Simulation summary

formula & system & functional & V/N [Å³/atom] & expt. \\
\hline
cuprostibite (dicopper antimonide) & -1.5% uniaxial deformation along [110] & r2SCAN meta-GGA & 16.1 & unstrained Cu2Sb (P4/nmm): volume 16.28 Å³/atom (diffraction) \\